Task: estimate the r2SCAN+rVV10 result for SbAsTe<sub>3</sub> (space group P3<sub>1</sub>, #144).
Answer: density 5.93 g/cc, decomposition energy (negative if stable) 66 meV per atom and cohesive energy 2.68 eV/atom

Q: What does PBE0 give for cubic barium difluoride (space group Fm-3m, #225)?
A: The volume is 19.9 Å3/atom.
Experimentally, it has a volume of 19.86 Å³/atom (diffraction).